Task: estimate the r²SCAN result for a (100)-oriented slab of Na2CsBO3 (about 9 Å thick).
Answer: computed bandgap energy 2.27 eV

Task: estimate the HSEsol result for Ga7As3PSb3 (P1, no. 1).
Answer: computed bandgap energy 0.80 eV

Q: What does HSEsol give for Pt2ZrHfGe2 (P-4m2, no. 115)?
A: The computed bandgap energy is 1.60 eV.

Task: estimate the revPBE result for a (110) film of SrCaPBr (about 9 Å thick (on the ordered crystal's own axes)).
Answer: computed bandgap energy 0.66 eV

Task: estimate the GGA-PBEsol result for SnMg2GeN4 (Pc, no. 7).
Answer: computed bandgap energy 1.78 eV

Measurements on bulk Ba2YTaO6 (Fm-3m) find a band gap of 4.6 eV (powder, diffuse reflectance).
Task: estimate the r²SCAN result for the (1 1 0) double perovskite barium yttrium tantalate surface (Fm-3m, no. 225) (6.0 Å film).
Answer: computed bandgap energy 2.65 eV

Q: What does PBE0@PBE give for the (11-20) surface of Al2PAs (R3m) (5.9 Å film)?
A: The computed bandgap energy is 1.60 eV.

In experiments on bulk PtBaSi3 (BaNiSn3 type, I4mm), the band gap is 0 eV (a metal, no gap).
Task: estimate the RPBE result for the (1 0 0) PtBaSi3 surface (I4mm, no. 107) (8.8 Å film).
Answer: computed bandgap energy 0.00 eV

Experiment gives bulk SnSe (Pnma) a band gap of 0.91 eV (300 K, optical absorption edge).
Task: estimate the HSE result for the (1 1 0) NaCl-type tin selenide surface (10.5 Å film).
Answer: computed bandgap energy 0.00 eV

Task: estimate the GLLB-SC result for hafnium oxysulfide (P213, no. 198).
Answer: computed bandgap energy 4.73 eV

Task: estimate the GGA-PBEsol result for Pt4SiGe3 (Pm, no. 6).
Answer: computed bandgap energy 0.00 eV

Q: What does HSE give for the (11-20) PbSiC2 surface (P3m1, no. 156) (5.1 Å film)?
A: The computed bandgap energy is 0.79 eV.

Task: estimate the HSEsol result for the (0 1 0) AlSc3N4 surface (C2/m, no. 12) (4.6 Å film).
Answer: computed bandgap energy 1.23 eV

Task: estimate the HSE06@PBE result for zirconium germanate (I41/a, no. 88).
Answer: computed bandgap energy 5.98 eV

In experiments on CdSnAs2 (I-42d), the band gap is 0.26 eV.
Q: What does WC give for chalcopyrite cadmium tin arsenide?
A: The computed bandgap energy is 0.00 eV.

In the lab, bulk Ga2O3 (β, C2/m) shows an optical gap of 4.7 eV (single crystal, (100) face, UV transmission).
Task: estimate the vdW-DF2 result for the (1 0 0) monoclinic gallium oxide surface (17.9 Å film).
Answer: computed bandgap energy 2.14 eV

Task: estimate the HSE result for ZrTi2HfO8 (P422, no. 89).
Answer: computed bandgap energy 4.67 eV

Q: What does HSE06@PBE give for the (110) surface of zircon-type YAsO4 (I41/amd) (10.0 Å film)?
A: The computed bandgap energy is 5.54 eV.

Q: What does GGA-PBEsol give for the (1 0 0) ZnCd2S3 surface (C2, no. 5) (18.0 Å film)?
A: The computed bandgap energy is 1.54 eV.

Task: estimate the HSE result for TaInS2Se2 (Pm, no. 6).
Answer: computed bandgap energy 0.59 eV

Task: estimate the HSE result for the (0 0 1) HZO surface (P21, no. 4) (10.5 Å film).
Answer: computed bandgap energy 3.32 eV

Task: estimate the HSE03 result for the (11-20) Pb5S4Te surface (R-3m, no. 166) (4.3 Å film).
Answer: computed bandgap energy 2.08 eV

Q: What does r²SCAN give for Pt2ThSi2 (P4/nmm, no. 129)?
A: The computed bandgap energy is 0.00 eV.

Q: What does GGA-PBEsol give for SnGeO4 (P-421m)?
A: The computed bandgap energy is 0.95 eV.